Simulation summary

When boric oxide-I (+3% uniaxial strain along [0001]) is calculated with DFT (r2SCAN), the cell volume per atom is 9.4 Å3/atom. In experiments on unstrained B2O3 (P3121), the volume is 9.05 Å³/atom (diffraction).
When MgO2Sn in I4mm, tetragonal is calculated with HSE06+D3(BJ), the cell volume per atom is 16.3 Å3/atom.
We ran N12 on Ag5Mg4Sr in P4/mmm, tetragonal and found that its cell volume per atom is 20.0 Å3/atom.
We ran DFT (r2SCAN) on germanium-III (+1% biaxial strain in the (001) plane) and found that its cell volume per atom is 21.2 Å3/atom. Experimentally, unstrained Ge (P43212) has a volume of 20.45 Å³/atom (diffraction).
We ran hybrid DFT (HSE06) on BaLaTe2F in P4/nmm and found that its cell volume per atom is 33.4 Å3/atom.
When rocksalt zinc(II) sulfide in Fm-3m, cubic is calculated with MACE-MPA-0 (machine-learned potential), the cell volume per atom is 16.5 Å3/atom. In experiments on ZnS (8-layer polytype, P63mc), the volume is 19.71 Å³/atom (diffraction).
We ran DFT-PBEsol on AsTe in Fm-3m (+1% uniaxial strain along [001]) and found that its cell volume per atom is 25.2 Å3/atom.
We ran DFT (r2SCAN) on barium nickel trioxide in P63mc, hexagonal (+1% biaxial strain in the (10-10) plane) and found that its cell volume per atom is 13.4 Å3/atom. Experimentally, unstrained BaNiO3 (P63mc) has a volume of 13.20 Å³/atom (diffraction).
When Ag5Li3 in P4/mmm, tetragonal (at 6 GPa) is calculated with WC, the cell volume per atom is 15.2 Å3/atom.
When CoPtNi6Si8 in Pm is calculated with MACE-MPA-0 (machine-learned potential), the cell volume per atom is 12.4 Å3/atom.
When Ag4Si2Sr3 in C2/m, monoclinic is calculated with PET-MAD-S 1.6 (machine-learned potential), the cell volume per atom is 25.8 Å3/atom.
When MgNdOP in R-3m, rhombohedral is calculated with PET-OMat-S (machine-learned potential), the cell volume per atom is 19.2 Å3/atom.
We ran DFT (LDA) on orthorhombic mercury oxide (-2.4% biaxial strain in the (010) plane) (remark: doubtful: it relaxed to a cell whose proportions differ from the given one's by over 8%) and found that its cell volume per atom is 13.9 Å3/atom. Experiment gives unstrained HgO (Pnma) a volume of 16.07 Å³/atom (diffraction).
We ran DFT (r2SCAN) on C2MgNiO6 in R-3, rhombohedral and found that its cell volume per atom is 9.1 Å3/atom.
When ClIZr in P-1, triclinic is calculated with rVV10, the cell volume per atom is 27.8 Å3/atom.
When C16H11N3 in P-1, triclinic (at 4 GPa) is calculated with r2SCAN+D3(BJ) (remark: doubtful: the cell isn't fully relaxed), the cell volume per atom is 8.0 Å3/atom. In the lab, C16H11N3 (P-1) at ambient pressure shows a volume of 9.89 Å³/atom (293 K, diffraction).